DFT results

A (21-31)-oriented surface of hexagonal Ba₃Ti₃O₆(BO₃)₂ [P-62m] was studied in r2SCAN, where its surface formation energy equals 1.11 J/m².

Within r2SCAN+rVV10, monoclinic ordered Hg₀.₅Cd₀.₅Te₀.₂₅Se₀.₇₅ [C2] is found to have a bulk elastic modulus of 50 GPa.

Within HSE06, Li2Si2O5 [Ccc2] is found to have a calculated minimum direct band gap of 7.28 eV.

Within r2SCAN, orthorhombic Ni₂O(PO₄) [Pnma] is found to have a cell volume per atom of 10.2 Å^3/atom.

Within r2SCAN, the (100) surface of MnFe [Pmma] is found to have a work function φ of 4.43 eV.

beta-VTeO₄ [P2₁/c] was studied in r2SCAN, where its cell volume per atom equals 13.5 Å^3/atom. In experiments on it, the volume is 13.41 Å³/atom (diffraction).

The (112) surface of Cu7S4 [Pnma] was studied in r2SCAN+rVV10, where its work function φ equals 5.33 eV.

Within r2SCAN+DMFT at 600 K, triclinic MgV₄O₁₀ [P-1] is found to have a share of a single magnetic ion species in the poorer gap edge's states by dynamical mean field theory (DMFT) of 64 %.

Within AFQMC on cohesion (with the RPA's size correction), ilmenite-type MgSnO3 [R-3] is found to have an AFQMC cohesive energy of 5.01 eV per atom and a relative correlation contribution to the cohesive energy of 40 %.

Within r2SCAN+DMFT at 600 K with U = 4.1 eV and a fixed double counting, paramagnetic, orthorhombic Ti₁₀Ga₃Sb₃ [Fmm2] (u: 4.1, double counting: fixed, bands: r2scan, kelvin: 600) is found to have a DMFT gap in the paramagnetic phase of 0.0 eV, a DMFT mass enhancement 1/Z of 1.25, a DMFT electronic specific heat coefficient per formula unit of 26.8 mJ/(mol K²), a largest long-time local moment (z component, paramagnetic DMFT) of 0.19 μB and a maximum instantaneous local moment along a single axis (DMFT) of 1.637 μB.

Within r2SCAN+U+rVV10, Fe3H9S2O15 [P1] is found to have a maximum local magnetic moment of 4.01 μB, a saturation magnetisation μ_0M_s of 0.00 T and a FM stabilisation energy against the most favourable competing order of -86.4 meV per magnetic atom.

Within r2SCAN, trigonal SrLaTe₂ [P-3m1] (wavelength: 633, thickness: 10) is found to have a difference in %R between polarizations (λ = 633 nm) of 10 points.